{"compound": "indium(I) iodide", "space_group": "Cmme", "method": "rVV10", "volume [Å³/atom]": 38.7, "lab value": "InI (Cmcm): volume 37.20 Å³/atom (diffraction)"}
{"compound": "CsRbHOCl", "space_group": "P1", "method": "GAM", "static dielectric constant": 7.4}
{"compound": "NiGeO3", "space_group": "R3c", "method": "PET-OMat-S (machine-learned potential)", "remark": "not the ground state", "elastic stiffness coefficient c44 [GPa]": 95.66, "Poisson's ratio νH in the Hill approximation": 0.270, "polycrystalline longitudinal sound velocity [km/s]": 7.294, "polycrystalline transverse sound velocity [km/s]": 4.098, "Debye temperature (elastic) [K]": 634.4}
{"compound": "InAl3N4", "space_group": "P3m1", "system": "+3% [0001] uniaxial strain", "method": "r2SCAN meta-GGA", "calculated band gap Eg [eV]": 1.50}
{"compound": "Cs2TaOI4Br", "space_group": "I4mm", "method": "r²SCAN0", "calculated band gap Eg [eV]": 3.04}
{"compound": "TiNb2Mo3", "space_group": "Cmm2", "system": "+3.6% biaxial strain in the (100) plane, other dimensions held", "method": "DFT (PBEsol)", "DOS within ~0.2 eV of EF [states/eV per atom]": 1.104, "strain energy per atom [meV/atom]": 55.52, "mean biaxial stress (tension positive) [GPa]": 13.79}
{"compound": "SiGe3", "space_group": "I-42d", "method": "GFN1-xTB (tight binding)", "lowest zone-centre optic mode frequency (negative when imaginary) [cm⁻¹]": 69.53}
{"compound": "ScIrCoIn", "space_group": "F-43m", "method": "DFT (PBEsol)", "bulk elastic modulus [GPa]": 171}
{"compound": "Hg5S3SeTe", "space_group": "R3m", "method": "optPBE-vdW", "remark": "doubtful: it includes the strain energy of another functional's geometry", "heat of formation [eV atom⁻¹]": -0.09}
{"compound": "In2Al4N3As3", "space_group": "P3m1", "method": "DFT (PBEsol)", "heat of formation [eV atom⁻¹]": -0.34}
{"compound": "NaHClBr", "space_group": "Cm", "method": "DFT (PBEsol)", "volume [Å³/atom]": 25.6}
{"compound": "Ti2Te", "space_group": "P6_3/mmc", "system": "at the lattice parameters of Pt2Te", "method": "r2SCAN meta-GGA", "mean distance to the closest neighbouring atom [Å]": 2.691, "average of the 7 shortest interatomic distances from the Ti site [Å]": 2.736}
{"compound": "WZrS2Se2", "space_group": "P3m1", "system": "at the lattice parameters of WVS2Se2", "method": "rVV10", "remark": "without LO-TO splitting", "highest-frequency Γ mode without LO–TO splitting [cm⁻¹]": 394}
{"compound": "antimony sulfochloride", "space_group": "P3m1", "method": "rev-vdW-DF2", "unit-cell edge length a [Å]": 3.906, "unit cell dimension c [Å]": 5.980, "mass per unit volume [g cm⁻³]": 3.978, "mean distance to the closest neighbouring atom [Å]": 2.738}
{"compound": "SbS2", "space_group": "C2/m", "system": "under biaxial strain of +1% in the (001) plane", "method": "SCAN+rVV10", "calculated band gap Eg [eV]": 1.01}
{"compound": "In3BAsSb3", "space_group": "R3m", "method": "SG4", "heat of formation [eV atom⁻¹]": 0.25}
{"compound": "Ba2Cu2STeSe", "space_group": "Cm", "system": "+1% biaxial strain in the (001) plane", "method": "DFT (PBEsol)", "volume [Å³/atom]": 25.1}
{"compound": "MgCdZn3Se5", "space_group": "R3m", "method": "r2SCAN meta-GGA", "heat of formation [eV atom⁻¹]": -0.93}
{"compound": "H6O2ICl", "space_group": "R3m", "method": "HSE12s", "calculated minimum direct energy gap [eV]": 5.669}
{"compound": "NbPd2", "space_group": "Cmcm", "system": "at the lattice parameters of NbNi2", "method": "HSE06 hybrid DFT", "calculated band gap Eg [eV]": 0.00}
{"compound": "Pd5ZnAs", "space_group": "P4/mmm", "system": "at the lattice parameters of Pd5ZnP", "method": "HSE06 hybrid DFT", "lowest zone-centre optic mode frequency (negative when imaginary) [cm⁻¹]": 93.42}
{"compound": "CuAgHgSnS4", "space_group": "I-4", "system": "under biaxial strain of +0.75% in the (001) plane", "method": "PET-MAD-S 1.6 (machine-learned potential)", "lowest zone-centre optic mode frequency (negative when imaginary) [cm⁻¹]": 34.55}
{"compound": "YZn5", "space_group": "F-43m", "method": "r2SCAN meta-GGA", "DOS within ~0.2 eV of EF [states/eV per atom]": 0.369}
{"compound": "A15 V3Au", "space_group": "Pm-3n", "system": "-0.8% biaxial strain in the (110) plane", "method": "PET-MAD-S 1.6 (machine-learned potential)", "strain energy per atom [meV/atom]": 1.309, "mean biaxial stress (tension positive) [GPa]": -1.869}
{"compound": "CdZn2SSe2", "space_group": "Cm", "method": "AM05", "reciprocal of the direction-averaged inverse hole effective mass [m_e]": 0.244}
{"compound": "LiCuIn2Se4", "space_group": "I-42m", "method": "PBE0-1/3", "volume [Å³/atom]": 25.2}
{"compound": "ZrMo3Ge2", "space_group": "I4mm", "method": "DFT-LDA", "DOS within ~0.2 eV of EF [states/eV per atom]": 0.553}
{"compound": "RuCuGa", "space_group": "P4/nmm", "method": "HSE06 hybrid DFT", "calculated band gap Eg [eV]": 0.00}
{"compound": "CdHg3STe3", "space_group": "R3m", "method": "DFT (PBEsol)", "elastic stiffness coefficient c44 [GPa]": 9.94, "Poisson's ratio νH in the Hill approximation": 0.369, "polycrystalline longitudinal sound velocity [km/s]": 2.877, "polycrystalline transverse sound velocity [km/s]": 1.312, "Debye temperature (elastic) [K]": 138.6}
{"compound": "Cs2AgCl7", "space_group": "I4/mmm", "system": "+0.8% uniaxial strain along [001]", "method": "HSE06 hybrid DFT", "calculated band gap Eg [eV]": 1.81}
{"compound": "LiYSe2", "space_group": "R-3m", "method": "WC", "volume [Å³/atom]": 22.3}
{"compound": "Mg3ZnO4", "space_group": "P3m1", "system": "+2% [0001] uniaxial strain", "method": "rigid-ion Morse (force field)", "volume [Å³/atom]": 12.1}